At the HSE06+D3 level, C14H8Se2 in Pbca (at 4 GPa) shows a calculated minimum direct band gap of 2.873 eV and a directionally averaged hole effective mass (harmonic mean) of 0.973 m₀. At the M06-SX level, Nb3TiSi2Sn2 in P3m1 shows a DOS within ~0.4 eV of EF of 0.305 states/eV per atom. According to EAM (force field), FeCoNi5 in R3m has an elastic stiffness c44 of 62.28 GPa, a VRH Poisson's ratio of 0.312, an aggregate compressional wave velocity VP of 5.491 km s⁻¹, a transverse sound velocity vt of the polycrystalline aggregate of 2.870 km s⁻¹ and a Debye characteristic temperature from elastic data of 429.5 K. When unstrained ZnGeN2 (Pna21) is measured, the volume is 11.40 Å³/atom (diffraction). According to r²SCAN, orthorhombic ZnGeN2 in Pna21 (-1% [001] uniaxial strain) has a volume per atom of 11 Å³/atom. At the PBE0 level, AlBrI2 in P-1 (at 4 GPa) shows a calculated Eg of 4.2 eV. At the r²SCAN level, ZrTe in Fm-3m shows a heat of formation of -0.6 eV atom⁻¹. According to rMS-RPBEl, PtAuAs2 in P-3m1 has a DOS within ~0.2 eV of EF of 0.452 states/eV per atom and a mean magnitude of the group velocity on the Fermi surface of 6.057 10⁵ m/s. At the HSE06 level, H4FeNBr3 in P63 shows a calculated Eg of 3.2 eV. Experimentally, unstrained Nb3Si (Pm-3m) has a volume of 18.79 Å³/atom (diffraction). According to PBEsol, A15 Nb3Si (ε_biax = -1.5% in the (001) plane) has a volume per atom of 16 Å³/atom. At the HSE06 level, Ir3Si2 in P-3m1 (biaxially strained by +2% in the (0001) plane, cell otherwise fixed) shows a calculated Eg of 0.0 eV. At the r²SCAN level, CoIrAgAl3 in I4/mmm (remark: doubtful) shows a c lattice constant of 20.33 Å. As measured, C4H6N4O3S2 (P-1) at ambient pressure has a volume of 10.81 Å³/atom (100 K, diffraction). At the PET-MAD-S 1.6+D3(BJ) (machine-learned potential) level, C4H6N4O3S2 in P-1 (at 4 GPa) shows a volume per atom of 9 Å³/atom. According to HSE06, TiRuSi in Pnma (-1% [010] uniaxial strain) has a strain energy Es of 0.937 meV/atom and an axial stress under uniaxial loading (tensile positive) of -1.953 GPa. According to LDA, SrPbGe2O6 in Fm-3m (+0.75% uniaxial strain along [111]) has a strain energy Es of 0.669 meV/atom and an axial stress under uniaxial loading (tensile positive) of 2.588 GPa. At the LDA level, W3Pb in Pm-3n (+0.5% biaxial strain in the (111) plane) shows a DOS within ~0.2 eV of EF of 0.547 states/eV per atom, a strain energy Es of 0.783 meV/atom and an average in-plane stress (σxx + σyy)/2 (tensile > 0) of 1.491 GPa. According to PBEsol, Ba2SrTi3O9 in Amm2 (ε_biax = -4.5% in the (010) plane) has a cell parameter a of 3.758 Å, a b of 17.29 Å, a c lattice constant of 5.384 Å, a D_calc of 6.170 g/cm^3, a nearest-neighbor distance averaged over all atoms of 2.035 Å and a shortest Ba–neighbor distance in the first coordination shell of 2.631 Å. At the HSE06+D3(BJ) level, Sn2CdO3 in Pmn21 shows a calculated Eg of 1.4 eV. At the HSE06 level, RbK2P in P4/mmm (ordered P4/mmm structure with 33% unlike-atom pairs) shows a calculated Eg of 0.0 eV. At the PET-OMAD-S (machine-learned potential) level, In5AuAlN7 in R3m (remark: without LO-TO splitting) shows an ω_max(Γ) of 550 1/cm. At the r²SCAN level, ordered Ta0.2Nb0.8Mo in P4/mmm shows a calculated Eg of 0.0 eV. According to PBEsol, Co2RuSi2 in R3m has a D_calc of 8.036 g/cm^3, a nearest-neighbor distance averaged over all atoms of 2.305 Å, a cell parameter a of 3.862 Å, a c lattice constant of 13.20 Å and a mean distance d_avg of the 14 nearest atoms from the Ru site of 2.661 Å. At the PET-MAD-S 1.6 (machine-learned potential) level, Ba2Ag2HfS5 in C2/m shows a volume per atom of 24 Å³/atom. At the BEEF-vdW level, Ba2AlO4 in I4/mmm shows a volume per atom of 15 Å³/atom. At the PBEsol level, Fe6Ga2N in P4/mmm (ε_biax = +0.8% in the (001) plane) shows a volume per atom of 11 Å³/atom. When Ag2Al (Mg type (hP2), P63/mmc) is measured, the density is 8.12 g/cm³. According to r²SCAN, Ag2Al in Cmcm has a cell parameter a of 8.834 Å, a b of 4.865 Å, a c lattice constant of 4.586 Å, a D_calc of 8.180 g/cm^3 and a nearest-neighbor distance averaged over all atoms of 2.769 Å. According to PET-OMAD-S (machine-learned potential), Zr2Ta2NbCo in C2/m (+2% [001] uniaxial strain, lateral dimensions fixed) has a strain energy Es of 4.258 meV/atom and an axial stress under uniaxial loading (tensile positive) of 3.701 GPa. According to PBEsol, BaPbHf2O6 in Pmm2 (shear strain of +2.25% between the [001] and [010] directions) (remark: without LO-TO splitting) has an ω_max(Γ) of 742 1/cm. At the optB86b-vdW level, Mg4La4BiSb3O2 in Amm2 shows a calculated Eg of 0.0 eV. At the PBEsol+DMFT level, TiPdS2 in P-6m2 shows a largest paramagnetic-state d-shell local moment at long times of 0.260 μ_B, a maximum equal-time d-shell moment of 1.516 μ_B and a quasiparticle mass enhancement of 1.259. According to PET-OMat-S (machine-learned potential), Tm3PbB in Pm-3m has an isotropic shear modulus μ (Hill approximation) of 56.50 GPa, a Hill Young's modulus EH of 131.9 GPa, an elastic stiffness c11 of 155.8 GPa, an elastic stiffness c12 of 21.20 GPa, an elastic stiffness c44 of 50.25 GPa and a VRH Poisson's ratio of 0.167. According to PET-OMat-S+D3(BJ) (machine-learned potential), C17H10FN3O2 in P-1 (at 1.5 GPa) (remark: without LO-TO splitting) has an ω_max(Γ) of 3252 1/cm. According to r²SCAN, Hf4InBi in Cmmm has a heat of formation of -0.2 eV atom⁻¹.